rock-salt MgTe, +1.5% biaxial strain in the (001) plane, other dimensions held
functional: GW (G0W0 from PBE)
calculated smallest direct gap: 2.988 eV
experiment: unstrained MgTe (F-43m): band gap = 3.67 eV (2 K)

ZrHfPb2O6 in No. 160, at 6 GPa
functional: HSE06@PBE
calculated smallest direct gap: 3.992 eV

BiSbO4 in Cmmm, +0.8% uniaxial strain along [010]
functional: PBE+D3(BJ)
calculated smallest direct gap: 1.853 eV

ZnCdMg2S4 in No. 99
functional: HSE06@PBE
calculated smallest direct gap: 2.367 eV